{"formula": "ordered W0.5Mo0.5S2", "case": "sheet", "xc": "GGA-PBE", "remark": "doubtful: it includes the strain energy of another functional's geometry", "energy of formation [eV/atom]": -0.67}
{"formula": "Bi1 In1 Pd4 Y4", "sg": "P4/m, tetragonal", "case": "constrained to the Y4Pd4AlBi lattice", "xc": "GGA-PBE", "density of states within about 0.2 eV of the Fermi level [states/eV per atom]": 0.592}
{"formula": "delta-TiH2", "sg": "Fm-3m, cubic", "case": "pressurized to 1.5 GPa", "xc": "rev-vdW-DF2", "density of states within about 0.2 eV of the Fermi level [states/eV per atom]": 0.575, "mean Fermi velocity [10⁵ m/s]": 1.923}
{"formula": "Co3 La2", "sg": "Cmce, orthorhombic", "case": "(001) in-plane biaxial strain of -2%", "xc": "GGA-PBEsol", "lattice constant a [Å]": 4.598, "lattice constant b [Å]": 9.925, "lattice constant c [Å]": 7.900, "density [g/cm³]": 8.375, "mean distance to the nearest neighbour [Å]": 2.545, "shortest distance from La to its first shell of neighbours [Å]": 2.846, "measured": "Co3 La2 (Cmce): a = 4.853, b = 10.35, c = 7.801 Å (diffraction, on the paper's own axes)"}